DFT results

La4PdPt3Si4 [C2, monoclinic] (-1% isotropic strain within the (001) plane) was studied in mBEEF, where its theoretical energy gap equals 0.00 eV.
SrCu2GeS4 [P3_221, trigonal] (uniaxially strained by +4.5% along [11-20], zero transverse strain) was studied in HSE06 hybrid DFT, where its theoretical energy gap equals 2.34 eV. In experiments on unstrained SrCu2GeS4 (trigonal), the band gap is 2.8 eV.
LaAgSbF [P4/nmm, tetragonal] (-3% strain applied along the [001] axis) was studied in HSEsol (remark: doubtful: the gap is so narrow that the bands may be crossed or inverted), where its theoretical energy gap equals 0.14 eV.
Ni2AuCuIn8 [P422, tetragonal] was studied in HSE12+SOC, where its theoretical energy gap equals 0.00 eV.
K3ScH2F4 [C2/m, monoclinic] was studied in TM, where its theoretical energy gap equals 4.01 eV.
LaHfNO2 [Pmma] was studied in HSE06 hybrid DFT, where its theoretical energy gap equals 2.21 eV. Experiment gives LaHfNO2 (Pnma) a band gap of 3.35 eV.
Within HSE06 hybrid DFT, PbZnTe2 [C2/m] is found to have a theoretical energy gap of 0.72 eV.
Within r2SCAN meta-GGA, MoWGe4 [Cmmm, orthorhombic] is found to have a theoretical energy gap of 0.00 eV.
Within DFT-LDA, Sc2Rh4Ag2B [I4/mmm, tetragonal] is found to have a theoretical energy gap of 0.00 eV.
Within vdW-DF2, Pd4InSn2Sb [I4/mmm, tetragonal] (using the Au4InSn2Sb cell parameters) is found to have a theoretical energy gap of 0.00 eV.
Within HSE06 hybrid DFT, Mg3Hg5S8 [R3m, rhombohedral] is found to have a theoretical energy gap of 1.29 eV.
Within HSE06 hybrid DFT, manganese disulphide [P-3m1, trigonal] is found to have a theoretical energy gap of 0.00 eV. Experimentally, MnS2 (Pa-3) has a band gap of 2.0 eV (approximate value quoted from Zhou et al.).
Within DFT-LDA, TiSe [P-6m2] is found to have a theoretical energy gap of 0.00 eV.
Ta9Cu [Cmmm, orthorhombic] was studied in HSE06 hybrid DFT, where its theoretical energy gap equals 0.00 eV.
Within SCAN, Co4N [Pm-3m] (+2% uniaxial strain along [001]) is found to have a theoretical energy gap of 0.00 eV.
HfNiSi2 [Pmn2_1, orthorhombic] was studied in HSE06 hybrid DFT, where its theoretical energy gap equals 0.00 eV.
Ta3Cu5 [Cmmm, orthorhombic] (using the Ta3Co5 cell parameters) was studied in DFT-LDA, where its theoretical energy gap equals 0.00 eV.
Within DFT (PBEsol), Ag3PSe4 [Pmn2_1, orthorhombic] (+0.8% isotropic strain within the (100) plane) is found to have a theoretical energy gap of 0.32 eV.
L12 TiPt3 [Pm-3m, cubic] (+0.5% strain applied along the [001] axis) was studied in rMS-RPBEl, where its theoretical energy gap equals 0.00 eV.
Pt5PdTe12 [C2/m, monoclinic] was studied in r2SCAN+D3(BJ), where its theoretical energy gap equals 0.00 eV.
wurtzite magnesium telluride was studied in M06, where its theoretical energy gap equals 4.11 eV. Experiment gives it a band gap of 3.49 eV (β, wurtzite, direct).
Within HSE03, InGaS3 [P6_3/mmc, hexagonal] is found to have a theoretical energy gap of 0.68 eV. In the lab, InGaS3 (P61) shows a band gap of 2.73 eV (imaging spectroscopic ellipsometry).
W2MoSe6 [P-6m2] (+1.5% biaxial strain in the (0001) plane, other dimensions held) was studied in sX-LDA, where its theoretical energy gap equals 1.18 eV.
K2NaLaF6 [P4/mcc, tetragonal] was studied in HSE06 hybrid DFT, where its theoretical energy gap equals 6.70 eV.
RbKAg2Cl6 [P-1, triclinic] (2 GPa) was studied in r2SCAN meta-GGA, where its theoretical energy gap equals 0.00 eV.
Within PBEsol+DMFT, Mn2Ir4GaAl [P4/mmm, tetragonal] is found to have a theoretical energy gap of 0.00 eV.
Sn3Si3N8 [C2] was studied in HSE06 hybrid DFT, where its theoretical energy gap equals 2.78 eV.
Within HSE06 hybrid DFT, Ge3Sn2SeTe4 [Imm2, orthorhombic] (+1% isotropic strain within the (001) plane) is found to have a theoretical energy gap of 0.31 eV.
Within evGW@r2SCAN, In3Ga2N5 [C2/m, monoclinic] is found to have a theoretical energy gap of 1.41 eV.
Within DFT (PBEsol), platinous oxide [F-43m, cubic] is found to have a theoretical energy gap of 0.00 eV. In the lab, PtO (phase not stated) shows a band gap of 1.3 eV (anodic passive film on the metal).
Within HSE06 hybrid DFT, GaIn3N4 [Imm2, orthorhombic] is found to have a theoretical energy gap of 1.01 eV.
MnCoGe [P6_3/mmc, hexagonal] (-2.25% strain applied along the [11-20] axis) was studied in HISS, where its theoretical energy gap equals 0.00 eV.